Simulation summary

formula, symmetry, system, method, remark, result, expt.
GaAgCu4, Cmmm, -, DFT-PBEsol, without LO-TO splitting, top zone-centre optical mode 237 cm⁻¹, -
Ga2Ca2O5, Ima2, -, HSEsol, -, "computed direct gap Eg,dir 3.854 eV; median of the optical transition energies 10.78 eV", -
Cu3FeZr4, Pmmm, -, DFT-r2SCAN, -, net spin moment 0.13 μ_B/atom, -
CsZnInCl6, P312, -, DFT-r2SCAN, -, "computed direct gap Eg,dir 4.398 eV", -
AgCu2Pd, P4/mmm, -, OFR2, -, enthalpy of formation -0.03 eV/atom, -
TeS2, P41212, -, DFT (LDA), -, volume 23.9 Å³/atom, -
AuK3S2, R32, -, MACE-MPA-0 (machine-learned potential), -, lowest optical phonon frequency at Γ (imaginary shown as negative) 31.30 cm⁻¹, -
Fe2Ni3Ge, P-3m1, -, DFT-r2SCAN, -, net spin moment 1.13 μ_B/atom, -
Pt2SnSe6, C2/m, uniaxial [010] strain of -0.5%, DFT (LDA), -, computed bandgap 0.44 eV, -
Ga2La, P6/mmm, uniaxial [1-100] strain of -1%, DFT-r2SCAN, -, volume 23.8 Å³/atom, unstrained Ga2La (P6/mmm): volume = 23.79 Å³/atom (diffraction)
BiAgPd3Ni3, Amm2, ferromagnetic (001) planes stacked antiferromagnetically, HISS, -, maximum site-projected spin moment 0.980 μ_B, -
AlGa3NP3, Pmm2, in the unit cell of Ga3AlNAs3, HSEsol, -, computed bandgap 1.17 eV, -
H4GeNBr3, R3, -, HSE06+D3, doubtful: two programs disagree under rev-vdW-DF2, "computed direct gap Eg,dir 2.845 eV", -
InScSe2, R-3m, -, DFT-PBEsol, -, mass density 5.441 g cm⁻³; mean nearest-neighbor separation 2.815 angstrom; cell length a 3.855 angstrom; unit-cell parameter c 22.60 angstrom; Sc-site bond length averaged over the 6 nearest neighbours 2.702 angstrom, -
Cr3TiC2N2, C2/m, -, DFT-PBEsol, -, enthalpy of formation -0.57 eV/atom, -
MgSb2, Cmce, -, LAK, doubtful, average DOS within approximately ±0.4 eV of the Fermi level 0.086 states/eV per atom, -